Simulation summary

Ti₂ZrHfO₈ in No. 6 was studied in GGA-PBE, where its volume equals 11.1 Å³ per atom. Within MACE-MPA-0 (machine-learned potential), BAl₂AsSb₂ in No. 8 is found to have a volume of 23.5 Å³ per atom. In the lab, unstrained PtSe2 (P-3m1) shows a volume of 20.18 Å³/atom (diffraction). Within PBE+D3(BJ), CdI2-type platinum(IV) selenide (-2% axial strain in the [0001] direction) is found to have a volume of 19.5 Å³ per atom. Within PET-OMAD-S (machine-learned potential), Sr₂H₂ClBr in No. 99 (at a pressure of 12 GPa) is found to have a volume of 16.2 Å³ per atom. When unstrained SnPd3 (Pm-3m) is measured, the volume is 15.61 Å³/atom (diffraction). Within PET-OMat-S (machine-learned potential), SnPd₃ in No. 59 (-0.8% (100) biaxial strain) is found to have a volume of 16.3 Å³ per atom. Si5C4Ge in I-4m2 (+1% uniaxial strain along [001]) was studied in r²SCAN, where its volume equals 12.0 Å³ per atom. Ru₂Ba₃LaO₉ in No. 194 was studied in MACE-MPA-0 (machine-learned potential), where its volume equals 15.8 Å³ per atom. Within PBE+D3(BJ), ordered TiS₁.₅Se₀.₅ in No. 156 (at a pressure of 1 GPa) is found to have a volume of 18.7 Å³ per atom. Sn₂Ag₃Ni₃ in No. 38 was studied in GGA-PBEsol, where its volume equals 15.3 Å³ per atom. In the lab, unstrained SiO2 (P6222) shows a volume of 13.23 Å³/atom (diffraction). Within non-SCC DFTB (tight binding), β-quartz silicon(IV) oxide (-2% (0001) biaxial strain) is found to have a volume of 12.8 Å³ per atom. Within SevenNet-l3i5 (machine-learned potential), SnSi₂Ge₃ in No. 156 (-0.5% axial strain in the [0001] direction) is found to have a volume of 24.1 Å³ per atom. In the lab, unstrained NaI (Fm-3m) shows a volume of 33.90 Å³/atom (diffraction). NaI (sodium iodide) in No. 225 (+1.6% (110) biaxial strain) was studied in DFT-LDA, where its volume equals 31.1 Å³ per atom. GeSi3 in P3m1 was studied in PET-OMat-S (machine-learned potential), where its volume equals 21.1 Å³ per atom. BaPbHf2O6 in P4/mmm was studied in SevenNet-0 (machine-learned potential), where its volume equals 14.6 Å³ per atom. When SnFCl (Pnma) is measured, the volume is 22.59 Å³/atom (diffraction). Within vdW-DF2, SnFCl in P4/nmm is found to have a volume of 21.8 Å³ per atom. Within PET-OMat-S (machine-learned potential), NbTa in P4/mmm is found to have a volume of 18.6 Å³ per atom. Within DFT-LDA, ordered Sn₀.₄Ge₀.₂Si₀.₄ in No. 44 is found to have a volume of 25.6 Å³ per atom. Within GGA-PBEsol, Ag3CuSn2 in Immm is found to have a volume of 18.8 Å³ per atom. Experimentally, PbFCl (P4/nmm) at ambient pressure has a volume of 20.40 Å³/atom (diffraction). Within GGA-PBEsol, matlockite (PbFCl) in No. 129 (at a pressure of 2 GPa) is found to have a volume of 19.2 Å³ per atom. TiGaAl in I41md (+1% uniaxial strain along [001]) was studied in GGA-PBEsol, where its volume equals 15.3 Å³ per atom. ZnBeO₂ in No. 156 was studied in GGA-PBE, where its volume equals 9.5 Å³ per atom. LiInTe2 in P3m1 (+0.75% biaxial strain in the (0001) plane) was studied in PW91, where its volume equals 34.3 Å³ per atom. Within GGA-PBE, NbTa₂HfN₄ in No. 65 (at a pressure of 1.5 GPa) is found to have a volume of 10.9 Å³ per atom. ordered Si₀.₅Ge₀.₅ in No. 156 (at a pressure of 2 GPa) was studied in GGA-PBEsol, where its volume equals 21.0 Å³ per atom.